Simulation summary

Ba3SrNb2O9 in P-3m1, -1.5% biaxial strain in the (0001) plane by PET-MAD-S 1.6 (machine-learned potential) => strain energy 4.036 meV per atom, average in-plane stress (tensile positive) -2.807 GPa
SnGe2Si2 in Cm, -1% biaxial strain in the (100) plane by PBEsol => mean atomic volume 23.4 Å3/atom
KYMo2O6 in P-6m2 by MACE-MPA-0 (machine-learned potential) (remark: without LO-TO splitting) => ω_max(Γ) 694 cm⁻¹
CoNi2RuSi4 in Pm, at 6 GPa by r2SCAN => a-axis lattice constant 5.361 Å, b lattice parameter 2.957 Å, unit-cell edge length c 5.996 Å, calculated density 6.807 g/cm^3, average distance from each atom to its closest neighbor 2.287 Å, average Ni-site bond length (10 nearest neighbors) 2.509 Å
palladium thiophosphate (Pd3P2S8) in P-3m1, +1.5% uniaxial strain along [1-100] by PBE+D3(BJ) => a-axis lattice constant 6.861 Å, unit-cell edge length c 7.225 Å, calculated density 3.629 g/cm^3, average distance from each atom to its closest neighbor 2.112 Å, shortest bond length from P to its first coordination sphere 1.915 Å, distance from P to its farthest first-shell neighbor 2.125 Å [lab value: unstrained Pd3P2S8 (P-3m1): a = 6.836, c = 7.239 Å (diffraction)]
LuNi5 in P6/mmm, +2.25% shear strain between [0001] and [11-20] by RPBE => DOS within ~0.2 eV of EF 0.995 states/eV per atom, near-EF spin polarization -40.09 %, highest spin magnetic moment among all atomic sites 0.390 μB
Li2BiNbO6 in R3 by PBE => calculated Eg^dir 1.671 eV
tetragonal tungsten(VI) oxide in P4/ncc by PBEsol => calculated energy band gap 1.04 eV [lab value: WO3 (P21/c): band gap = 2.8 eV (approximate)]
Fe3Co4 in R-3m by LDA => calculated energy band gap 0.00 eV
calcite-type strontium carbonate by HSE06@PBE => calculated Eg^dir 6.702 eV
bcc tungsten by GFN1-xTB (tight binding) => Voigt–Reuss–Hill shear modulus 140.7 GPa, Young's modulus (Voigt–Reuss–Hill average) 362.1 GPa, second-order elastic constant C11 424.4 GPa, second-order elastic constant C12 212.3 GPa, second-order elastic constant C44 170.1 GPa [lab value: shear modulus = 153 GPa (bcc), Young's modulus = 407 GPa (wire), C11 = 522.4 GPa (single crystal, 300 K), C12 = 204.5 GPa (single crystal, 300 K, adiabatic), C44 = 160 GPa (bcc)]
Ba3HfTi2O9 in Pmm2 by LAK => me* 0.96 mₑ
CsKMoF6 in F-43m, +1.6% uniaxial strain along [111] by LDA => mean atomic volume 16.9 Å3/atom
Y2TaNbO8 in C2, +2.4% biaxial strain in the (010) plane by SevenNet-l3i5 (machine-learned potential) => strain energy 12.91 meV per atom, average in-plane stress (tensile positive) 6.514 GPa
lithium bismuthate (LiBiO3) in R-3c by MACE-MPA-0 (machine-learned potential) => mean atomic volume 12.5 Å3/atom
K2O6IBr in Cm by MACE-MPA-0 (machine-learned potential) => incompressibility 17 GPa
Ge7Si in R3, +2.25% shear strain between [0001] and [1-100] by GFN1-xTB (tight binding) => DOS within ~0.2 eV of EF 0.144 states/eV per atom, strain energy 1.390 meV per atom, shearing stress 0.895 GPa
SnSi3Ge4 in Amm2, +3.6% shear strain between [100] and [001] by PET-OMat-S (machine-learned potential) => strain energy 5.219 meV per atom, shearing stress 1.910 GPa
titanium mononitride (TiN) in P6_3/mmc by PBEsol => DOS within ~0.2 eV of EF 0.455 states/eV per atom
TaWReP3 in Cm by PBEsol => ΔEf -0.57 eV per atom
Hg2AuBi in F-43m by PBE (remark: without LO-TO splitting) => ω_max(Γ) 62 cm⁻¹
GeSi3C6 in Cm by PBE => shortest bond length from Ge to its first coordination sphere 2.207 Å, distance from Ge to its farthest first-shell neighbor 2.426 Å
HfZrGeTiO8 in I-4, on the lattice of HfZrGeSiO8 by SevenNet-0+D3(BJ) (machine-learned potential) => incompressibility 257 GPa
BiPF10 in P-1, +3% biaxial strain in the (010) plane by PBE+D3(BJ) => strain energy 0.965 meV per atom, average in-plane stress (tensile positive) 0.390 GPa